DFT results

- Sc2 Se3 (space group P-3m1, #164), using the Sc2S3 cell parameters: r²SCANh computed direct band gap 2.530 eV [experiment: unstrained Sc2 Se3 (Fddd): band gap = 2.13 eV]
- Mg1 Te6 Zn5 (space group P3m1, #156), biaxially strained by -0.8% in the (10-10) plane: GW (G₀W₀@PBEsol) computed direct band gap 2.225 eV
- Nb1 O5 V1 (space group Ama2, #40): DD-PBE0 computed direct band gap 4.654 eV
- As1 Ca4 Cs1 P2 (space group P4/mmm, #123): r2SCAN meta-GGA computed direct band gap 1.154 eV
- ordered Sc0.5Al0.5N (space group P4/mmm, #123), under biaxial strain of +1.6% in the (001) plane, other dimensions fixed: DFT (PBEsol) computed direct band gap 0.668 eV
- F1 Na3 Te1 (space group Pm-3m, #221), at 6 GPa: B1WC computed direct band gap 4.260 eV
- Ca1 P2 Sn1 (space group I-42d, #122): HSE06 hybrid DFT computed direct band gap 2.181 eV, mh* (harmonic average over directions) 0.462 m_e
- Cd2 Mg1 S1 Te3 Zn1 (space group Amm2, #38): HSE06 hybrid DFT computed direct band gap 1.215 eV
- Li4Se3S (space group P3m1), +3.6% shear strain between [0001] and [11-20]: HSE06 hybrid DFT computed direct band gap 1.365 eV, strain energy per atom 0.440 meV/atom, τ 0.251 GPa
- CdSiP2 chalcopyrite, at 0.5 GPa: GW (G₀W₀@HSE06) computed direct band gap 2.036 eV [experiment: CdSiP2 (chalcopyrite, I-42d) at ambient pressure: smallest direct gap = 2.71 eV (90 K, thermoreflectance)]
- ordered Mg0.25Zn0.75O (space group P-4m2, #115): WC computed direct band gap 1.152 eV [experiment: Mg0.25Zn0.75O (alloy, P63mc): band gap = 3.83 eV (film, optical absorption)]
- Hf1 N2 O4 Y2 Zr1 (space group C2, #5): MS1 computed direct band gap 3.319 eV
- Ag1 Cu1 Ge1 Pb1 S3 Se1 (space group P1, #1): TASK computed direct band gap 1.978 eV
- hexagonal WSi2, uniaxial strain ∥ [1-100]: -1%: r2SCAN meta-GGA (remark: doubtful: the gap is so narrow that the bands may be crossed or inverted) computed direct band gap 0.803 eV
- Ca2 Pb1 Te3 (space group P-3m1, #164): TASK computed direct band gap 2.865 eV
- Hg1 Mg1 Se3 Zn1 (space group Pmm2, #25): HSE06 hybrid DFT computed direct band gap 1.475 eV
- Ge1 In1 Sb1 Se4 (space group R3m, #160), [11-20]–[0001] shear strain: +2.25%: r²SCANh computed direct band gap 0.359 eV
- As1 Au2 In1 S4 (space group P1, #1), at 6 GPa: r2SCAN meta-GGA computed direct band gap 1.160 eV
- F6 Sc1 Tl1 (space group R-3, #148), uniaxial strain ∥ [0001]: +2.4%: TM computed direct band gap 3.978 eV
- Ge1 Si4 Sn1 (space group Imm2, #44), at 1 GPa: r2SCAN meta-GGA computed direct band gap 0.466 eV
- low-cristobalite GaPO4: r²SCAN+rVV10 computed direct band gap 5.295 eV [experiment: GaPO4 (P3121): band gap = 7.1 eV]
- Ag2 S2 Sr1 (space group I4/mmm, #139), using the BaAg2S2 cell parameters: HSE06 hybrid DFT computed direct band gap 1.341 eV
- Cl1 K1 O2 Se1 (space group P2_1/m, #11): MGGAC computed direct band gap 2.517 eV
- Li6PO5Br (space group F-43m): r2SCAN meta-GGA computed direct band gap 6.274 eV
- Cd1 Mg2 O4 Zn1 (space group Cm, #8), under biaxial strain of +1% in the (001) plane, other dimensions fixed: HSE06 hybrid DFT computed direct band gap 2.915 eV
- Pt2 S3 Se3 Zr1 (space group P3m1, #156): HISS computed direct band gap 1.788 eV
- 1T-SnS2, +1.6% axial strain along [11-20] at fixed cross-section: HSE06+D3(BJ) computed direct band gap 2.740 eV [experiment: unstrained SnS2 (P-3m1): smallest direct gap = 2.88 eV (optical measurement)]
- ordered Mg0.25Zn0.75Se (space group Pmm2, #25): DD-PBE0 computed direct band gap 2.743 eV
- wurtzite MgSe (space group P63mc), -1% biaxial strain in the (0001) plane: HSE06 hybrid DFT computed direct band gap 3.724 eV [experiment: unstrained MgSe (zincblende, F-43m): band gap = 4.0 eV]
- cubic BAs, +2% axial strain along [001] at fixed cross-section: GW (G₀W₀@PBEsol) computed direct band gap 3.973 eV [experiment: unstrained BAs (F-43m): smallest direct gap = 4.12 eV (298 K, ellipsometry)]
- Ca1 La2 O6 Ti1 (space group C2/m, #12): HSE06 hybrid DFT computed direct band gap 4.974 eV
- N7 Sc4 Y3 (space group R3m, #160): HSE06 hybrid DFT computed direct band gap 1.712 eV